First-principles data

Calculations on Hf1 Si4 Ti1 (#38) (uniaxially strained by -1.5% along [001]) with PBE (remark: doubtful: the average over energy may be far from the value at the Fermi level itself, and can even change the other way) yield a density of states within about 0.2 eV of the Fermi level of 0.245 states/eV per atom.
With PBE, we obtain for Lu1 S1 (#194) a density of states within about 0.2 eV of the Fermi level of 0.603 states/eV per atom, a mean Fermi velocity of 4.590 10⁵ m/s and an energy relative to the rocksalt structure of 87.64 meV/atom.
With r2SCAN, we obtain for Ti4NbN5 (R-3m) (on the lattice of Hf4NbN5) a density of states within about 0.2 eV of the Fermi level of 0.503 states/eV per atom.
With PBEsol, we obtain for L11 NiCu (remark: doubtful) a density of states within about 0.2 eV of the Fermi level of 0.851 states/eV per atom.
Calculations on Cu2 O4 Sn1 Zn1 (#164) ((0001)-plane biaxial strain: -1.6%) with PBE (remark: doubtful: the smearing may have much effect on the result) yield a density of states within about 0.2 eV of the Fermi level of 0.571 states/eV per atom and a largest spin moment on one atom of 0.002 μB.
With r2SCAN, we obtain for Br6 Cs2 Hf1 Zr1 (#164) a density of states within about 0.2 eV of the Fermi level of 0.487 states/eV per atom.
Calculations on HfZrCN (P3m1) with PW91 yield a density of states within about 0.2 eV of the Fermi level of 0.317 states/eV per atom and a mean Fermi velocity of 5.088 10⁵ m/s.
With PBE+D3(BJ), we obtain for As7 Sb1 (#6) ((100)-plane biaxial strain: +1%) (remark: doubtful) a density of states within about 0.2 eV of the Fermi level of 0.099 states/eV per atom.
Calculations on Mg1 Ta1 (#221) with PBE yield a density of states within about 0.2 eV of the Fermi level of 0.996 states/eV per atom.
Calculations on Cu1 Ru1 (#156) with PBE yield a density of states within about 0.2 eV of the Fermi level of 1.072 states/eV per atom.
With rev-vdW-DF2, we obtain for Hf1 S2 (#164) (same cell size and shape as NbS2) a density of states within about 0.2 eV of the Fermi level of 0.118 states/eV per atom.
With LDA, we obtain for hcp Re (uniaxially strained by +0.8% along [1-100]) a density of states within about 0.2 eV of the Fermi level of 0.825 states/eV per atom.
Calculations on Bi1 O3 Ru1 (#161) (under 5 GPa) with PBEsol yield a density of states within about 0.2 eV of the Fermi level of 0.575 states/eV per atom, a shear modulus (Hill average) of 68.29 GPa, a Young's modulus (Hill average) of 185.5 GPa, an elastic constant C11 of 334.6 GPa, an elastic constant C12 of 238.8 GPa and an elastic constant C13 of 146.6 GPa.
Calculations on Pb1 Ru1 Ti1 (#189) (under 2 GPa) with LDA yield a density of states within about 0.2 eV of the Fermi level of 0.657 states/eV per atom.
With PBE, we obtain for Mo1 Se6 W1 (#99) (remark: doubtful) a density of states within about 0.2 eV of the Fermi level of 0.345 states/eV per atom.
Calculations on Ge1 Ir1 Ni1 Si1 (#31) (under +1.5% shear between [010] and [001]) with PBEsol yield a density of states within about 0.2 eV of the Fermi level of 0.189 states/eV per atom, an energy relative to the unstrained cell of 1.314 meV/atom and a shear stress of 2.023 GPa.
With PBE, we obtain for Ga3 In2 Sb5 (#160) (remark: doubtful) a density of states within about 0.2 eV of the Fermi level of 0.026 states/eV per atom.
Calculations on Al2 C1 N1 Zr4 (#164) with LDA yield a density of states within about 0.2 eV of the Fermi level of 0.370 states/eV per atom.
Calculations on Si4 Ti3 W1 (#6) with r2SCAN yield a density of states within about 0.2 eV of the Fermi level of 0.508 states/eV per atom.
Calculations on Cd3 Sn1 Te4 (#123) (same cell size and shape as Pb3SnTe4) with r2SCAN (remark: doubtful) yield a density of states within about 0.2 eV of the Fermi level of 0.231 states/eV per atom.
Calculations on TaWCo6 (P-6m2) (-3% uniaxial strain along [0001], other dimensions held) with PBEsol yield a density of states within about 0.2 eV of the Fermi level of 0.904 states/eV per atom and a uniaxial stress, positive in tension of -18.36 GPa.
Calculations on Ag1 Ge2 Y2 (#127) ((100)-plane biaxial strain: +1%) with r2SCAN (remark: doubtful: the average over energy may be far from the value at the Fermi level itself, and can even change the other way) yield a density of states within about 0.2 eV of the Fermi level of 0.461 states/eV per atom.
With LDA, we obtain for As1 Cl1 Ga2 (#31) (under +1.12% shear between [001] and [010]) a density of states within about 0.2 eV of the Fermi level of 0.059 states/eV per atom, an energy relative to the unstrained cell of 0.289 meV/atom and a shear stress of 0.393 GPa.
Measurements on unstrained Mn2 Nd1 Si2 (I4/mmm) find an ordered moment of 2.83 μB (for Nd, 1.6 K, neutron diffraction). With r2SCAN, we obtain for Mn2 Nd1 Si2 (#139) (under uniaxial strain of +2% in the [001] direction, other dimensions fixed) a density of states within about 0.2 eV of the Fermi level of 0.619 states/eV per atom, a spin polarisation near the Fermi level of -28.39 % and a largest spin moment on one atom of 2.677 μB.
Calculations on H2 Sc1 Ta1 (#47) with r2SCAN yield a density of states within about 0.2 eV of the Fermi level of 0.299 states/eV per atom.
Calculations on B4 N1 P1 Sb2 (#160) (under 1 GPa) with PBEsol yield a density of states within about 0.2 eV of the Fermi level of 0.073 states/eV per atom.
With LAK, we obtain for rutile TaO2 (#136) a density of states within about 0.2 eV of the Fermi level of 0.350 states/eV per atom.
Calculations on Bi1 Sb1 Sn1 Te4 (#160) with rev-vdW-DF2 yield a density of states within about 0.2 eV of the Fermi level of 0.260 states/eV per atom.
Calculations on In1 La3 (#194) ((10-10)-plane biaxial strain: -2.4%) with vdW-DF yield a density of states within about 0.2 eV of the Fermi level of 1.456 states/eV per atom, an energy relative to the unstrained cell of 5.592 meV/atom and a mean in-plane stress, positive in tension of -1.285 GPa.
With PBEsol, we obtain for Ba2 Cu1 Hg1 O4 (#123) ((001)-plane biaxial strain: -1.5%) a density of states within about 0.2 eV of the Fermi level of 0.090 states/eV per atom, an energy relative to the unstrained cell of 4.911 meV/atom and a mean in-plane stress, positive in tension of -2.826 GPa.
Calculations on Al4 Ge4 Lu1 Sr1 (#10) ((001)-plane biaxial strain: +0.8%) with PBEsol yield a density of states within about 0.2 eV of the Fermi level of 0.221 states/eV per atom.
With PBEsol, we obtain for Au4 Ni1 (#229) a density of states within about 0.2 eV of the Fermi level of 0.694 states/eV per atom.